DFT results

When NiFe2Mn (Pmmm, #47) is calculated with GGA-PBE, the degree of spin polarisation around EF is -13.04 % and the largest single-site spin moment (m_max) is 2.931 Bohr magnetons.
We ran PET-MAD-S 1.6 (machine-learned potential) on GaInB2P2Sb2 (P3m1, #156) (superlattice with 3/3 periodicity) and found that its enthalpy of formation is -0.03 eV per atom.
Measurements on CuGaS2 (I-42d) find a volume of 18.75 Å³/atom (diffraction). When chalcopyrite copper gallium sulfide is calculated with GGA-PBE, the V/N is 19.2 Å^3/atom.
We ran r²SCAN on MoWSi2C4 (P3m1) (1 + 1 superlattice) and found that its theoretical bandgap energy is 0.00 eV.
We ran GGA-PBEsol on KLaHfTiO6 (Pmm2) (2 + 2 superlattice) and found that its mean separation ⟨d⟩ between hafnium and its 6 closest neighbors is 2.045 Å.
We ran GGA-PBEsol on SnAlZnNa6 (C2/m, #12) (superlattice with 2/2 periodicity) and found that its density of states within about 0.4 eV of the Fermi energy is 0.355 states/eV per atom.
When PtNi2Si (Pmm2, #25) is calculated with PET-OMat-S (machine-learned potential), the V/N is 12.2 Å^3/atom.
When Sn2Ge2SeSTe2 (Pm) (1 + 1 superlattice) is calculated with LDA (remark: doubtful: it includes the strain energy of another functional's geometry), the enthalpy of formation is -0.19 eV per atom.